crystal & space group & experiment & functional & result \\
\hline
IrNi₅ & P-62m, hexagonal & - & PBEsol & resistivity at 300 K (a) 16 μΩ cm; resistivity at 300 K (c) 30 μΩ cm \\
Ru2Si & Pnma & - & r2SCAN & resistivity at 300 K (a) 58 μΩ cm; resistivity at 300 K (b) 26 μΩ cm; resistivity at 300 K (c) 47 μΩ cm \\
C₂MoPr₂ & P4₂/mnm, tetragonal & - & r2SCAN & resistivity at 300 K (a) 84 μΩ cm; resistivity at 300 K (c) 350 μΩ cm \\
PdRhO2 & R-3m & resistivity = 10 μΩ cm (in the basal plane, 300 K, ion-beam-patterned bar) & r2SCAN & resistivity at 300 K (a) 9.0 μΩ cm; resistivity at 300 K (c) 2300 μΩ cm \\
B₄NbZr & P6/mmm, hexagonal & - & r2SCAN & resistivity at 300 K (a) 6.2 μΩ cm; resistivity at 300 K (c) 7.8 μΩ cm \\
Cu₄LaP₃ & P4/nmm, tetragonal & - & r2SCAN & resistivity at 300 K (a) 30 μΩ cm; resistivity at 300 K (c) 33 μΩ cm \\
Ni2GeSi & Pmc21 & - & r2SCAN & resistivity at 300 K (a) 9.8 μΩ cm; resistivity at 300 K (b) 11 μΩ cm; resistivity at 300 K (c) 9.6 μΩ cm \\
HfSeSi & P4/nmm, tetragonal & - & r2SCAN & resistivity at 300 K (a) 10 μΩ cm; resistivity at 300 K (c) 110 μΩ cm \\
LuSn₂Zn & P4/nmm, tetragonal & - & r2SCAN & resistivity at 300 K (a) 21 μΩ cm; resistivity at 300 K (c) 45 μΩ cm \\
La3Pd4Ge4 & Immm & - & r2SCAN & resistivity at 300 K (a) 64 μΩ cm; resistivity at 300 K (b) 79 μΩ cm; resistivity at 300 K (c) 130 μΩ cm \\
BMo₃ & Cmcm, orthorhombic & - & r2SCAN & resistivity at 300 K (a) 59 μΩ cm; resistivity at 300 K (b) 52 μΩ cm; resistivity at 300 K (c) 37 μΩ cm \\
CuSb₂Tb & P4/nmm, tetragonal & - & r2SCAN & resistivity at 300 K (a) 14 μΩ cm; resistivity at 300 K (c) 100 μΩ cm \\
Pt₂Si₂Sn & P6₃/mmc, hexagonal & - & PBEsol+SOC & resistivity at 300 K (a) 11 μΩ cm; resistivity at 300 K (c) 31 μΩ cm \\
Ni₃P₃Zr₂ & Pnma, orthorhombic & - & PBEsol & resistivity at 300 K (a) 90 μΩ cm; resistivity at 300 K (b) 62 μΩ cm; resistivity at 300 K (c) 89 μΩ cm \\
B₄HoV & Pbam, orthorhombic & - & PBEsol & resistivity at 300 K (a) 60 μΩ cm; resistivity at 300 K (b) 46 μΩ cm; resistivity at 300 K (c) 27 μΩ cm \\
Hf6PtAl2 & P-62m & - & PBEsol+SOC & resistivity at 300 K (a) 220 μΩ cm; resistivity at 300 K (c) 49 μΩ cm \\
CaIr2Si2 & I4/mmm & - & PBEsol+SOC & resistivity at 300 K (a) 14 μΩ cm; resistivity at 300 K (c) 10 μΩ cm \\
CuGe₂PdSr & I-4m2, tetragonal & - & r2SCAN & resistivity at 300 K (a) 28 μΩ cm; resistivity at 300 K (c) 17 μΩ cm \\
PrZn₅ & P6/mmm, hexagonal & - & r2SCAN & resistivity at 300 K (a) 36 μΩ cm; resistivity at 300 K (c) 22 μΩ cm \\
InPt₅Si & P4/mmm, tetragonal & - & PBEsol+SOC & resistivity at 300 K (a) 20 μΩ cm; resistivity at 300 K (c) 35 μΩ cm \\
LaRhSn & P-62m, hexagonal & - & r2SCAN & resistivity at 300 K (a) 130 μΩ cm; resistivity at 300 K (c) 93 μΩ cm \\
hexagonal CW & P-6m2, hexagonal & resistivity = 19.2 μΩ cm (printed as conductivity) & PBEsol+SOC & resistivity at 300 K (a) 13 μΩ cm; resistivity at 300 K (c) 13 μΩ cm \\
C14 Laves phase CaCd₂ & - & - & r2SCAN & resistivity at 300 K (a) 18 μΩ cm; resistivity at 300 K (c) 20 μΩ cm \\
AuCaSn & Imm2, orthorhombic & - & PBEsol+SOC & resistivity at 300 K (a) 29 μΩ cm; resistivity at 300 K (b) 24 μΩ cm; resistivity at 300 K (c) 32 μΩ cm \\
B₂Rh₃Y & P6/mmm, hexagonal & - & r2SCAN & resistivity at 300 K (a) 77 μΩ cm; resistivity at 300 K (c) 14 μΩ cm \\
C₂NbZr & R-3m, rhombohedral & Zr0.5Nb0.5C (alloy, Fm-3m): resistivity = 68 μΩ cm (before irradiation) & r2SCAN & resistivity at 300 K (a) 24 μΩ cm; resistivity at 300 K (c) 20 μΩ cm \\
SeTa₂ & P4/nmm, tetragonal & - & r2SCAN & resistivity at 300 K (a) 110 μΩ cm; resistivity at 300 K (c) 360 μΩ cm \\
HoNiSi₂ & Cmcm, orthorhombic & - & r2SCAN & resistivity at 300 K (a) 16 μΩ cm; resistivity at 300 K (b) 30 μΩ cm; resistivity at 300 K (c) 14 μΩ cm \\
β-Sn & I41/amd & resistivity = 9.9 μΩ cm (β, single crystal, in the basal plane, 298 K), resistivity = 13.3 μΩ cm (tetragonal, along c, 298 K) & r2SCAN & resistivity at 300 K (a) 9.2 μΩ cm; resistivity at 300 K (c) 16 μΩ cm \\
InTa₂Ti₂ & I4/mmm, tetragonal & - & PBEsol+SOC & resistivity at 300 K (a) 21 μΩ cm; resistivity at 300 K (c) 170 μΩ cm \\
As₂La₃Te & P-3m1, trigonal & - & PBEsol+SOC & resistivity at 300 K (a) 20 μΩ cm; resistivity at 300 K (c) 44 μΩ cm \\
SeSiZr & P4/nmm, tetragonal & - & r2SCAN & resistivity at 300 K (a) 16 μΩ cm; resistivity at 300 K (c) 60 μΩ cm \\